First-principles data

Calculations on C14 Fe$_2$Sc ((10-10)-plane biaxial strain: -3%) with r2SCAN yield a density of states within about 0.4 eV of the Fermi level of 0.573 states/eV per atom, a spin polarisation near the Fermi level of -13.45 % and a largest spin moment on one atom of 2.133 μB.
With PBE, we obtain for NiAs-type SnAu (at p = 4 GPa) a density of states within about 0.2 eV of the Fermi level of 0.322 states/eV per atom and a mean Fermi velocity of 11.66 10⁵ m/s.
Calculations on trigonal MoNbS$_4$ (P-3m1, No. 164) ((0001)-plane biaxial strain: -0.8%) with PBE+D3(BJ) (remark: doubtful: the average over energy may be far from the value at the Fermi level itself, and can even change the other way) yield a density of states within about 0.4 eV of the Fermi level of 0.349 states/eV per atom.
Calculations on rhombohedral FeLaO$_3$ (magnetic ordering: ferromagnetic) with optB86b-vdW yield a volume of 11.4 Å³ per atom. Experimentally, FeLaO3 (Pnma) has a volume of 12.14 Å³/atom (275 K, diffraction).
With PET-OMat-S (machine-learned potential), we obtain for trigonal GaInNAs (P3m1, No. 156) a volume of 19.7 Å³ per atom.
With optB88-vdW, we obtain for CuAu-ordered AgInSe2 (P-4m2) a calculated band gap of 0.00 eV. Experimentally, AgInSe2 (I-42d) has a band gap of 1.18 eV.
Calculations on orthorhombic SbSeBr (Pnma, No. 62) with PBE+D3(BJ) yield a lowest optical phonon at the zone centre (negative if imaginary) of 24.96 cm⁻¹.
With PET-MAD-S 1.6 (machine-learned potential), we obtain for orthorhombic InHfBaSi$_2$ (Cmmm, No. 65) (at p = 1 GPa) a volume of 23.7 Å³ per atom.
Calculations on rhombohedral NiCoW$_2$Si$_2$ (R-3m, No. 166) with LDA (remark: doubtful: it includes the strain energy of another functional's geometry) yield an energy of formation of 0.11 eV per atom.
Calculations on tetragonal NbYO$_4$ (P-4m2, No. 115) with GW (G₀W₀@PBE) yield a calculated band gap of 2.97 eV. In the lab, NbYO4 (monoclinic fergusonite, C2/c) shows a band gap of 4.55 eV (powder, UV-vis diffuse reflectance).
With PBE, we obtain for orthorhombic Nb$_2$TaN$_3$ (Amm2, No. 38) a density of states within about 0.2 eV of the Fermi level of 0.090 states/eV per atom.
With PBE, we obtain for tetragonal TiZrPb$_2$O$_6$ (I4mm, No. 107) a volume of 14.1 Å³ per atom.
Calculations on rhombohedral GaAgNi$_8$Zr$_2$ (R3m, No. 160) ((0001)-plane biaxial strain: -3%) with PBE yield a density of states within about 0.4 eV of the Fermi level of 0.745 states/eV per atom, an energy relative to the unstrained cell of 24.91 meV/atom and a mean in-plane stress, positive in tension of -10.36 GPa.
Calculations on trigonal Sn$_3$SeTe$_2$ (P-3m1, No. 164) ((0001)-plane biaxial strain: -1.2%) with PET-OMAD-S (machine-learned potential) yield an energy relative to the unstrained cell of 1.265 meV/atom and a mean in-plane stress, positive in tension of -0.584 GPa.
With PET-OMAD-S (machine-learned potential), we obtain for Ti2TaRu3 (Cmmm) (+0.75% shear strain between [001] and [100]) an energy relative to the unstrained cell of 0.256 meV/atom and a shear stress of 0.709 GPa.
Calculations on α-FeSO$_4$ (Cmcm, No. 63) (uniaxial strain ε = -2.4% along [100]) with PBE yield a longest distance from O to its first shell of neighbours of 1.512 Å and a mean transverse strain of 1.027 %.
With PET-OMat-S (machine-learned potential), we obtain for PbPTe3 (P21/c) a lowest optical phonon at the zone centre (negative if imaginary) of 20.16 cm⁻¹.
Calculations on cubic SiGe$_7$ (P-43m, No. 215) (+2% biaxial (110) strain at constant perpendicular cell length) with MACE-MPA-0 (machine-learned potential) yield a lowest optical phonon at the zone centre (negative if imaginary) of 80.65 cm⁻¹.
Calculations on WMoO6 (Cmmm) with r2SCAN yield a mean electron mass of 0.26 electron masses.
With MACE-MPA-0 (machine-learned potential), we obtain for hexagonal Nb$_5$P$_6$ (P6$_3$/mcm, No. 193) (remark: without LO-TO splitting) a top optical phonon of 326 cm⁻¹.
Calculations on trigonal Zn$_2$Mg$_2$Se$_3$Te (P3m1, No. 156) with PET-MAD-S 1.6 (machine-learned potential) yield an energy of formation of -1.03 eV per atom.
With r2SCAN, we obtain for orthorhombic PdRbCsBr$_5$F (Imm2, No. 44) an energy of formation of -1.44 eV per atom.
With PBEsol, we obtain for tetragonal NbGaPb$_2$O$_6$ (P4/mmm, No. 123) ((100)-plane biaxial strain: +1%) a calculated band gap of 1.22 eV.
Calculations on ZrTi (Pm-3m) with PET-OMat-S (machine-learned potential) yield a volume of 20.0 Å³ per atom.